[DFT-PBEsol] PbMgSeTe in R3m, #160: density = 6.753 g/cm3, mean distance to the closest neighbouring atom = 2.910 Å, unit cell dimension a = 4.215 Å, unit-cell parameter c = 21.01 Å, average distance from the Mg site to its 6 nearest neighbors = 2.883 Å
[DFT-r2SCAN] PtAu in P-6m2, +1.5% biaxial strain in the (0001) plane: average electron speed at the Fermi level = 7.405 10⁵ m/s, average in-plane stress (tensile positive) = 4.357 GPa
[DFT-PBEsol] scandium indium nitride (Sc4InN5) in C2/m, #12: average distance from the In site to its 6 nearest neighbors = 2.312 Å
[rVV10] Ge2SSe in P21/c, #14: V/N = 23.9 Å³/atom
[PET-OMat-S (machine-learned potential)] intermetallic EuCo3Ag2 in P6/mmm, #191: c44 = 40.81 GPa
[HSE06@PBE] In2Ga3P2As3 in Cm, +1.5% biaxial strain in the (010) plane: calculated direct gap E_g,dir = 0.933 eV
[DFT-PBEsol] scandium yttrium gallium nitride (Sc3YGa2N6) in Cm, #8: density = 4.620 g/cm3, mean distance to the closest neighbouring atom = 2.018 Å, unit cell dimension a = 11.71 Å, b = 3.487 Å, unit-cell parameter c = 7.922 Å, cell angle beta (conventional cell) = 96.36 degrees
[DFT-PBEsol] CuAu-I-type platinum manganese, ε_biax = +3% in the (001) plane, all other strains zero (remark: doubtful: the run may have ended in a false, metastable or unconverged electronic or spin state): DOS within ~0.4 eV of E_F = 0.528 states/eV per atom, highest Γ-point phonon frequency of the simulation cell = 209.0 cm⁻¹, largest single-site spin moment (m_max) = 3.629 Bohr magnetons, strain energy E_s = 27.91 meV per atom, average in-plane stress (tensile positive) = 10.19 GPa; vs observed: unstrained MnPt (tetragonal, P4/mmm): ordered moment = 4.3 μB (for Mn, 290 K)
[DFT-PBEsol] intermetallic Hf2Cd in I4/mmm, #139 (remark: without LO-TO splitting): maximum zone-center phonon frequency (no LO-TO splitting) = 144 cm⁻¹
[DFT-PBE] intermetallic Ni3Ru in R-3m, #166: lowest optical phonon frequency at Γ (imaginary shown as negative) = 98.30 cm⁻¹
[MACE-MPA-0 (machine-learned potential)] yttrium aluminum oxide (Y5Al3O12) in P-1, #2: ΔH_f = -3.44 eV per atom
[PW91] niobium monoarsenide in I41md, #109, (110) biaxial strain, ε = +1%: calculated bandgap energy = 0.00 eV; vs observed: unstrained NbAs (I41md): band gap = 0 eV (metallic, no gap)
[DFT-PBEsol] indium gallium sulfide (InGaS2), two-dimensional (2D) nanosheet, constrained to the InGaSe2 lattice (remark: doubtful): E_vac − E_VBM = 6.10 eV
[DFT-PBE] MnFeAs in P4/nmm, +3% uniaxial strain along [110], other dimensions held: DOS within ~0.4 eV of E_F = 0.745 states/eV per atom, largest single-site spin moment (m_max) = 3.376 Bohr magnetons, strain energy E_s = 7.962 meV per atom, uniaxial normal stress (compression negative) = 5.638 GPa; vs observed: unstrained MnFeAs (P4/nmm): ordered moment = 3.6 μB (for Mn, neutron diffraction)
[DFT (LDA)] SnGeS2 in Pmn21, #31: V/N = 21.1 Å³/atom
[GFN1-xTB (tight binding)] zinc-blende GeC in F-43m, +3% biaxial strain in the (001) plane: harmonic average of the effective mass of holes over crystal directions = 0.460 m₀, strain energy E_s = 19.12 meV per atom, average in-plane stress (tensile positive) = 7.959 GPa
[rSCAN] CaLa2FeO6 in R-3, on the lattice of SrLa2FeO6: largest single-site spin moment (m_max) = 3.433 Bohr magnetons
[PW91] hafnium germanate in Cmmm, #65: electron effective mass = 0.32 m₀
[DFT (LDA)] SnGeSi6 in R3m, #160: V/N = 21.7 Å³/atom
[PBE+D3(BJ)] ZrCl4 in P2/c: unit cell dimension a = 6.326 Å, b = 7.407 Å, unit-cell parameter c = 6.208 Å, density = 2.808 g/cm3, mean distance to the closest neighbouring atom = 2.395 Å, cell angle beta (conventional cell) = 108.7 degrees; vs observed: a = 6.361, b = 7.407, c = 6.256 Å (X-ray diffraction, on the paper's own axes), density = 2.8 g/cm³ (298 K)
[DFT-PBE] intermetallic PdNiSn2 in Pmc21, #26: DOS within ~0.2 eV of E_F = 0.302 states/eV per atom
[LAK] intermetallic RbLaBi in I4/mmm, #139 (remark: doubtful: it includes the strain energy of another functional's geometry): ΔH_f = -0.64 eV per atom
[DFT-PBE] HgZnSn2O6 in R3: electron effective mass = 0.13 m₀
[DFT-PBEsol] tantalum vanadium nitride (TaVN2) in P4/mmm, #123, P = 2.5 GPa: DOS within ~0.2 eV of E_F = 0.721 states/eV per atom, average electron speed at the Fermi level = 4.956 10⁵ m/s